## AtCl3 (space group Cmc21), Br substituting for Cl (site 3 of 3), 1 in 24
DSH results
computed largest energy gap near the Fermi level: 3.061 eV
computed HOMO-LUMO energy gap ΔEHL: 3.061 eV

## Ga2In2Ba (space group #139), (100) facet, 9.5 Å thick film
r²SCAN results
average nearest-neighbour interatomic distance: 2.884 angstrom
film thickness t from the outermost nuclear positions: 7.602 angstrom
closest atom–atom distance: 2.564 angstrom

## RhTi2 (space group #139), hafnium substituting for rhodium (Hf_Rh), site fraction 1/9
HSE06 results
substitution energy: 4.15 eV

## Al3Pt2Ir (space group #139), neutral aluminum vacancy (V_Al) (next to 4 Al, 4 Ir and 4 Pt), 24-atom simulation cell, with respect to the elemental phases
HSE06 results
remark: doubtful: it includes the strain energy of another functional's geometry
E_f: 2.31 eV

## GaCu2La2 (space group #127), (101) facet, 7.0 Å thick film
HSE06 results
remark: doubtful: it includes the strain energy of another functional's geometry
surface energy per unit area: 0.96 J m-2

## NbLaO4 (space group #13)
PBEsol results
computed largest energy gap near the Fermi level: 3.374 eV
computed HOMO-LUMO energy gap ΔEHL: 3.374 eV
experiment: NbLaO4 (C2/c): optical gap 4.35 eV (from a fit that allows for excitons, at an unstated temperature, by diffuse reflectance, on a powder)

## Al3Ir4Hf (space group #123), neutral iridium vacancy (V_Ir), 32-atom host supercell
r²SCAN results
density of states N(E) averaged over approximately EF ± 0.4 eV: 0.280 states/eV per atom

## Ca2RhGeSn (space group C2/m), (010) surface, 8.8 Å film
HSEsol results
computed energy band gap: 0.00 eV

## KRb2TeH (space group #123), neutral tellurium vacancy (V_Te), 40-atom simulation cell, with respect to the elemental phases
r²SCAN results
E_f: 4.60 eV

## Sr3AsBi (space group #59), (100) facet, 4.8 Å thick film
LDA results
remark: doubtful: it includes the strain energy of another functional's geometry
surface energy per unit area: 0.71 J m-2

## CuAgCo2 (space group #160), (11-20) facet, 3.9 Å thick film
PBEsol results
surface energy per unit area: 1.87 J m-2

## LiLa2O3H (space group Immm), (010) surface, 3.7 Å film
HSE06 results
computed energy band gap: 4.37 eV

## Co4Mo4GeSi3 (space group #5), gallium substituting for silicon (Ga_Si) (site 1 of 2), site fraction 1/9
r²SCAN+SOC results
density of states N(E) averaged over approximately EF ± 0.4 eV: 0.671 states/eV per atom

## Ag2PbMnCl6 (space group R-3)
PBEsol+DMFT results
largest persistent d-electron local moment in the paramagnet: 4.866 μB
maximum short-time (τ = 0) d-shell moment: 4.879 μB

## Nb4Au (space group C2/m), (001) surface, 10.8 Å film
r²SCAN results
density of states N(E) averaged over approximately EF ± 0.2 eV: 1.008 states/eV per atom

## ZnHg5SeTe5 (space group #1)
vdW-DF3-opt1 results
computed HOMO-LUMO energy gap ΔEHL: 0.000 eV

## CdI2, neutral Cd vacancy in a sheet, 36-atom cell
HSE12 results
remark: doubtful: the run may have ended in a false, metastable or unconverged electronic or spin state
E_vac − E_VBM: 7.27 eV

## FeB-type HfSi, (001) facet, 7.8 Å thick film
SevenNet-l3i5 (machine-learned potential) results
surface energy per unit area: 2.12 J m-2

## Ba2MgF6 (space group P-3m1)
PBEsol results
lowest ω_opt(Γ) (< 0 if imaginary): -52.06 cm⁻¹

## Ni3Ru2Cu2Mo (space group #25)
PET-OMat-S (machine-learned potential) results
Hill-averaged shear modulus GH: 65.72 GPa
Hill Young's modulus EH: 178.1 GPa
largest normal-mode wavenumber at the simulation cell's Brillouin-zone center: 276.9 cm⁻¹
ΔE_mix vs. Pmm2 MoRu4Ni3 and Pmm2 MoCu4Ni3: 30.47 meV per atom
Poisson's ratio νH in the Hill approximation: 0.355
polycrystalline longitudinal sound velocity: 5.423 km/s

## Hg3CdMgTe5 (space group #8), arsenic substituting for tellurium (As_Te) (next to 3 Cd and 1 Hg), site fraction 1/15
mBEEF results
remark: doubtful: it includes the strain energy of another functional's geometry
substitution energy: 1.33 eV

## BiCa2As (space group #123)
r²SCAN+SOC results
formation energy: -0.97 eV/atom

## OsTlO3 (space group R-3), neutral Tl-on-Os antisite, 40-atom cell
BLYP results
remark: doubtful
total spin magnetic moment of the cell: 0.010 μB
largest local spin magnetic moment μ_spin: 0.002 μB

## Sn2Si5C6Ge (space group R3m)
MS0 results
density of states N(E) averaged over approximately EF ± 0.4 eV: 0.088 states/eV per atom